Within PBE+D3(BJ), 2H-WSe2 (uniaxially strained by -1.6% along [1-100]) is found to have a computed band gap of 0.86 eV. When unstrained WSe2 (2H, P63/mmc) is measured, the band gap is 1.3 eV (time-resolved ARPES).
orthorhombic yttrium niobium oxide (YNbO4) (Cmmm, #65) was studied in vdW-DF-C09, where its computed band gap equals 2.10 eV. In experiments on YNbO4 (monoclinic fergusonite, C2/c), the band gap is 4.55 eV (powder, UV-vis diffuse reflectance).
α-GaN was studied in GW (G₀W₀@PBE), where its computed band gap equals 2.82 eV. Experiment gives GaN (P63mc) a band gap of 3.39 eV (wurtzite, 298 K).
Within HSE06@PBE, a freestanding sheet of GeS is found to have a computed band gap of 1.72 eV.
tetragonal Ag2Cu2Al3 intermetallic (I4mm, #107) (+1% (001) biaxial strain, out-of-plane dimension fixed) was studied in DFT (r2SCAN), where its computed band gap equals 0.00 eV.
Within DFT-PBE, NaCl-type InTe (pressure: 6 GPa) is found to have a computed band gap of 0.00 eV. In experiments on InTe (I4/mcm) at ambient pressure, the band gap is 0.22 eV (polycrystal, optical absorption).
Within RPBE, calcite-type NaNO3 (under biaxial strain of +1.5% in the (0001) plane) is found to have a computed band gap of 3.11 eV.
hexagonal TiCu intermetallic (P63/mmc, #194) was studied in DFT-PBEsol, where its computed band gap equals 0.00 eV.
Within HSE06@PBE, WMoO6 (P21/m) (+1% biaxial strain in the (001) plane) is found to have a computed band gap of 1.76 eV.
Within rev-vdW-DF2, monoclinic AlBN2 (Pm, #6) (under biaxial strain of +1.2% in the (001) plane) is found to have a computed band gap of 1.69 eV.
Within GW (G₀W₀@PBE), TaNbO5 (Pm) (-0.75% uniaxial strain along [100]) is found to have a computed band gap of 2.93 eV.
Within DFT-PBEsol, MoSSe (P-6m2) is found to have a computed band gap of 0.65 eV. Measurements on MoSSe (Janus 1H monolayer, P3m1) find an optical gap of 1.75 eV (monolayer, 77 K, photoluminescence).